Simulation summary

With MACE-MPA-0 (machine-learned potential), we obtain for Y2ZrN3 [P-3m1] a formation enthalpy of -1.8 eV/atom.

Calculations on CdPbCu4O6 [Pmm2] with PBEsol+DMFT yield a calculated bandgap of 1.6 eV.

Calculations on RbKZnSe [F-43m] (on the lattice of RbKZnTe) with AM05+U yield a G_Hill of 3.57 GPa, a Hill-averaged Young's modulus of 9.30 GPa, an elastic stiffness constant C11 of 16.36 GPa, an elastic stiffness constant C12 of 3.69 GPa and an elastic stiffness constant C44 of 2.38 GPa.

Calculations on Ir₃Ta [Pmmn, no. 59] with WC yield a calculated bandgap of 0.0 eV.

Calculations on CuCo₃TiTa [R3m, no. 160] with PBEsol (remark: without LO-TO splitting) yield a highest optical phonon frequency at Γ of 407 1/cm.

With r2SCAN+rVV10, we obtain for HgSe (mercury selenide) [I4̄3m, no. 217] a volume per atom of 37 Å³ per atom. When HgSe (F-43m) is measured, the volume is 27.98 Å³/atom (diffraction).

With r2SCAN+D4, we obtain for ordered Mg₀.₈Zn₀.₂S [R3̄m, no. 166] a calculated direct gap Eg,dir of 2.814 eV.

With r²SCAN, we obtain for IrTiGe [P6̄m2, no. 187] a longitudinal sound velocity vl (polycrystalline) of 5.244 km s⁻¹, a polycrystalline shear wave velocity of 2.658 km s⁻¹ and a Debye temperature (elastic) of 359.9 K. Measurements on IrTiGe (Pnma) find a Debye temperature of 399 K (polycrystal, calorimetric, T^3 term of low-temperature specific heat).

Calculations on C10H4Br2N4S4 [P21/c] (at 2 GPa) with r2SCAN+D3(BJ) yield a lowest optical phonon frequency at Γ (imaginary shown as negative) of 39.79 1/cm.

With HSE06, we obtain for NiPtCo₆ [C2/m, no. 12] (+2.4% [100] uniaxial strain) a calculated bandgap of 0.0 eV.

With GLLB-SC, we obtain for alpha-krypton difluoride (remark: doubtful: the differences between the cells may be largely numerical noise or rounding) a direction-averaged hole mass mh (harmonic mean) of 1.285 m₀.

Calculations on Ag₂Ba₃Sb₄ [C2/m, no. 12] (applied [001]–[010] shear of +4.5%) with HSE06 yield a calculated bandgap of 0.0 eV.

Calculations on NiCu6Zn [P4/mmm] (+1.5% biaxial strain in the (001) plane) with PBEsol yield a volume per atom of 12 Å³ per atom.

With PBEsol, we obtain for Co8P8Te5Se3 [P1] (-1% biaxial strain in the (001) plane) a volume per atom of 15 Å³ per atom.

Calculations on In₄Co [Im3̄m, no. 229] with PBEsol yield a volume per atom of 22 Å³ per atom.

Calculations on Zr₂Ba₂N₅ [P4/mmm, no. 123] with LDA (VWN) yield a density of electronic states g(E) within roughly 0.2 eV on either side of the Fermi level of 0.670 states/eV per atom.

Calculations on IrRuMo₄WTa [Pmm2, no. 25] with WC yield a density of electronic states g(E) within roughly 0.2 eV on either side of the Fermi level of 1.109 states/eV per atom.

Calculations on titanite-type CaGe₂O₅ [C2/c, no. 15] (external pressure of 16 GPa) with AM05 yield a direction-averaged hole mass mh (harmonic mean) of 2.628 m₀.

Calculations on C₁₂H₃₀I₄N₂ [C2/m, no. 12] (external pressure of 1.5 GPa) with HISS+SOC yield a calculated direct gap Eg,dir of 2.999 eV.

Calculations on Ga₅In₂PAs₆ [R3m, no. 160] with AK13 yield a direction-averaged hole mass mh (harmonic mean) of 0.251 m₀.

With rev-vdW-DF2, we obtain for PtSn₂S₃Se₃ [P3m1, no. 156] ((0001) plane strained biaxially by +1.6%, remaining dimensions unchanged) a strain energy of 5.711 meV per atom and an average in-plane normal stress (+ tensile, − compressive) of 2.494 GPa.

With TASK, we obtain for C₈H₆Se₂ [P2₁/c, no. 14] (lattice parameters set to C₈H₆S₂ values) a calculated direct gap Eg,dir of 2.958 eV.

With r²SCAN, we obtain for Sn₃Ag₃Cu₄ [P3m1, no. 156] (lattice parameters set to Cu₄In₃Sn₃ values) (remark: doubtful) a density of electronic states g(E) within roughly 0.2 eV on either side of the Fermi level of 0.365 states/eV per atom.

With r²SCAN, we obtain for LaCo4Si [Cmmm] (remark: doubtful) a reflectivity R(λ = 589 nm) of 61.02 %, a refractive index at a wavelength of 589 nm of 2.643, an imaginary refractive index (589 nm) of 3.722, a refractive index at a wavelength of 193 nm of 1.578 and an imaginary refractive index (193 nm) of 1.870.